Computed values

With r2SCAN, we obtain for orthorhombic Cd₂ZnSe₃ (Imm2) (lattice fixed to that of Cd₂ZnS₃) a hole effective mass (harmonic mean over directions) of 0.261 m₀.
With PBE, we obtain for zinc-blende BP a hole effective mass (harmonic mean over directions) of 0.282 m₀.
With PBE, we obtain for TiO2 (Pnma) (+1.5% shear strain between [100] and [010]) a hole effective mass (harmonic mean over directions) of 2.789 m₀, a strain energy Es of 0.252 meV per atom and a shearing stress (τ) of 0.317 GPa. Experiment gives unstrained TiO2 (anatase, I41/amd) a hole mass of 0.8 m_e (298 K).
Calculations on rhombohedral NaPt₂S₃ (R-3m) with PBEsol yield a hole effective mass (harmonic mean over directions) of 1.232 m₀, a Hill shear modulus of 17.21 GPa, a VRH-averaged elastic modulus E of 45.19 GPa, an elastic constant C11 of 106.9 GPa and an elastic constant C12 of 37.45 GPa.
With r2SCAN, we obtain for trigonal LaLuO₃ (P3m1) a hole effective mass (harmonic mean over directions) of 1.252 m₀.
Calculations on trigonal PbSbAsO₆ (P-31c) ((0001) plane strained biaxially by +2.4%) with LDA yield a hole effective mass (harmonic mean over directions) of 0.667 m₀, a strain energy Es of 13.91 meV per atom and a ⟨σ∥⟩ (tension positive) of 6.885 GPa.
With r2SCAN, we obtain for tetragonal LaLuIn₂O₆ (I-42m) a hole effective mass (harmonic mean over directions) of 0.807 m₀.
With PBE, we obtain for W2MoO9 (Cmmm) (-1% biaxial strain in the (001) plane) (remark: doubtful: the gap is so narrow that the bands may be inverted) a hole effective mass (harmonic mean over directions) of 1.910 m₀.
Calculations on hexagonal LiCuS (P6₃/mmc) with PBEsol yield a hole effective mass (harmonic mean over directions) of 0.270 m₀.
With vdW-DF2, we obtain for monoclinic GaAlO3 (C2/m) (-3% biaxial strain in the (001) plane) a hole effective mass (harmonic mean over directions) of 2.401 m₀.
Calculations on tetragonal InAlO₃ (I4/mcm) with PBEsol (remark: doubtful) yield a hole effective mass (harmonic mean over directions) of 2.285 m₀.
With LDA, we obtain for cubic CsPbBr₃ (Pm-3m) (uniaxial [110] strain of +1.5%) a hole effective mass (harmonic mean over directions) of 0.137 m₀. When unstrained CsPbBr3 (Pnma) is measured, the hole mass is 0.24 m_e (single crystal, angle-resolved photoelectron spectroscopy).